PBEsol gives ZrRh8 in I4/mmm an enthalpy of formation of -0.2 eV atom⁻¹.

r2SCAN predicts that In3Al2Ga2P2As5 in Cm has a unit-cell edge length a of 17.89 Å, a length of lattice vector b of 4.099 Å, a cell parameter along the c axis of 10.04 Å, a calculated density of 4.744 g/cm³, a mean distance to the closest neighbouring atom of 2.452 Å and a lattice parameter β (conventional cell) of 112.1 degrees.

r²SCAN+D3(BJ) gives C20H14N4 in P-1 (at 3 GPa) an effective mass of electrons of 1.61 mₑ.

PET-OMat-S (machine-learned potential) gives Fe2AlSe2 in I4/mmm, no. 139 a C44 of 6.68 GPa, a Voigt-Reuss-Hill Poisson ratio ν_VRH of 0.340, a longitudinal acoustic velocity (polycrystalline average) of 3.434 km/s, an aggregate shear-wave velocity V_S of 1.692 km/s and a Debye temperature from elastic wave velocities of 216.8 K.

PBEsol predicts that Mg4SSe3 in Amm2, no. 38 (+3.6% biaxial strain in the (001) plane) has a hole effective mass (harmonic mean over directions) of 0.546 mₑ, a strain energy of 7.362 meV/atom and a ⟨σ_∥⟩ (tension positive) of 1.233 GPa.

r²SCAN0 predicts that C22H14N2 in P21/c, no. 14 (at 1 GPa) has a computed E_g (direct) of 3.619 eV.

SevenNet-0 (machine-learned potential) gives Fe5GaSn2 in P4/mmm (remark: without LO-TO splitting) a top zone-centre optical mode of 266 1/cm.

optB88-vdW predicts that AgInBi in R3m (remark: doubtful) has an average Fermi velocity of 9.560 10⁵ m/s.

SCAN predicts that Ir2Rh3Ag in P3m1, no. 156 (+1.5% uniaxial strain along [0001]) has a D(E) averaged from about 0.2 eV below to about 0.2 eV above E_F of 1.186 states/eV per atom.

HSE06 gives InTe in Fm-3m, no. 225 a D(E) averaged from about 0.2 eV below to about 0.2 eV above E_F of 0.431 states/eV per atom and an average Fermi velocity of 10.64 10⁵ m/s.

HSE06+BSE predicts that LaIrH6 in R-3m, no. 166 has a refractive index at 589 nm including excitonic effects of 2.729.

HSE06 predicts that InGaAlSb3 in Cm has a computed E_g of 0.0 eV.

In experiments on HgF (I4/mmm), the volume is 18.25 Å³/atom (diffraction). r²SCAN+D3(BJ) gives HgF in P63mc, no. 186 a mean atomic volume of 17 Å³/atom.

PET-OMat-S+D3(BJ) (machine-learned potential) gives TaAs2 in C2/m, no. 12 (+1% biaxial strain in the (001) plane) a strain energy of 3.256 meV/atom and a ⟨σ_∥⟩ (tension positive) of 2.881 GPa.

rVV10 gives C4H3BrN2 in P21/c, no. 14 (at 1 GPa) (remark: without LO-TO splitting) a top zone-centre optical mode of 3096 1/cm.

PBEsol+DMFT gives Ca2MgCo2 in Immm, no. 71 (on the lattice of Ca2MgRh2) a largest screened d-shell local moment in the paramagnetic phase of 0.749 Bohr magnetons, a largest unscreened (instantaneous) d-shell local moment of 1.413 Bohr magnetons and a quasiparticle mass renormalization of 2.666.

LDA predicts that Fe2ZnAl in I4/mmm, no. 139 (spins alternating (110) planes) has a net magnetic moment μ of 0.2 μ_B/atom.

r²SCAN+rVV10 predicts that MnAl6Ge2 in P-62m, no. 189 has a mean atomic volume of 16 Å³/atom.

r2SCAN predicts that MgHf4N5 in I4/m (-0.75% uniaxial strain along [001]) has a D(E) averaged from about 0.2 eV below to about 0.2 eV above E_F of 0.197 states/eV per atom, a strain energy of 1.184 meV/atom and a longitudinal stress in uniaxial tension (+) or compression (−) of -4.347 GPa.

mBEEF gives PNO2Cl6 in C2/m, no. 12 (remark: doubtful) a hole effective mass (harmonic mean over directions) of 2.461 mₑ.

MACE-MPA-0+D3(BJ) (machine-learned potential) predicts that Al3NbO7 in Pnma has an enthalpy of formation of -2.8 eV atom⁻¹.

In the lab, CO2 (alpha-CO2 (cubic), Pa-3) shows a highest zone-centre phonon of 2344 cm⁻¹ (film, 65 K, infrared transmission spectroscopy). SevenNet-0+D3(BJ) (machine-learned potential) gives CO2 in Pbcn, no. 60 (at 4 GPa) (remark: without LO-TO splitting) a top zone-centre optical mode of 2430 1/cm.

LAK predicts that In3Al2P4As in R3m, no. 160 has a hole effective mass (harmonic mean over directions) of 0.295 mₑ.

SCAN+rVV10 gives GaAl4PAs4 in R3m, no. 160 a computed E_g of 1.5 eV.

r²SCAN+rVV10 gives V3Ru2 in C2/m, no. 12 a D(E) averaged from about 0.4 eV below to about 0.4 eV above E_F of 0.867 states/eV per atom.

rMS-RPBEl gives V4WIr5 in P4/mmm, no. 123 (remark: doubtful: it includes the strain energy of another functional's geometry) an enthalpy of formation of -0.5 eV atom⁻¹.

PET-OMat-S (machine-learned potential) predicts that La3LuPt4Sn2 in Amm2, no. 38 has a lowest zone-center optical phonon frequency (negative if imaginary) of 39.89 1/cm.

PBEsol gives Nb6GaPt in Pm-3, no. 200 a mean atomic volume of 17 Å³/atom.

PBEsol gives Sb4Te4Se3S in P1, no. 1 (-3% uniaxial strain along [010]) a strain energy of 2.710 meV/atom and a longitudinal stress in uniaxial tension (+) or compression (−) of -0.846 GPa.

r2SCAN predicts that RbTlZn2Sb2 in P-3m1, no. 164 has a computed E_g (direct) of 1.019 eV.

r2SCAN gives Y5Ti3N8 in R-3m, no. 166 a D(E) averaged from about 0.4 eV below to about 0.4 eV above E_F of 0.278 states/eV per atom.

rVV10 predicts that C4H4O2 in P21 has a computed E_g (direct) of 3.406 eV.